matlockite-type SrClF by revPBE+D3 -> formation energy -3.38 eV/atom
Ni3V2O8 (Cmce) by vdW-DF-cx -> formation energy -1.67 eV/atom
B2 RhAl (Pm-3m) by revPBE -> formation energy -1.07 eV/atom [experimental value: formation enthalpy = -212.7 kJ/mol (powder, direct synthesis calorimetry)]
cubic double perovskite Ba2YbTaO6 by HSE06+D3 -> formation energy -3.34 eV/atom
Zr2InC MAX phase by PBE0 -> formation energy -0.86 eV/atom
Tl4Nb2S11 (P-1) by revPBE (remark: it relaxed far from the starting structure) -> formation energy -0.55 eV/atom
rhombohedral B4C (R-3m) by RPBE -> formation energy -0.02 eV/atom [experimental value: formation enthalpy = -71.13 kJ/mol (298 K)]
SrGa2S4 (Fddd) by r²SCAN -> formation energy -1.38 eV/atom
Rb2CO3 (P21/c) by PET-MAD (a learned potential that was trained on r2SCAN), at its own relaxed structure and not DFT's -> formation energy -1.89 eV/atom [experimental value: formation enthalpy = -1136 kJ/mol (298 K)]
YCu (Pm-3m) by HSE06+D3 -> formation energy -0.21 eV/atom [experimental value: formation enthalpy = -39 kJ/mol, or -0.2 eV/atom]
CsTa3O6(SeO3)2 (P-3m1) by PBE+D3 -> formation energy -2.16 eV/atom
hexagonal CrSi2 by optB88-vdW -> formation energy -0.19 eV/atom [experimental value: formation enthalpy = -80 kJ/mol (298 K)]
RbPSe6 (Pca21) by r2SCAN+D4 -> formation energy -0.41 eV/atom
greenockite (CdS) by PBEsol -> formation energy -0.64 eV/atom [experimental value: formation enthalpy = -144 kJ/mol (298 K)]
chalcopyrite AgInS2 (I-42d) by revPBE+D3 -> formation energy -0.40 eV/atom
orthorhombic PtSi (Pnma) by PBEsol -> formation energy -0.73 eV/atom [experimental value: formation enthalpy = -120 kJ/mol (298.15 K)]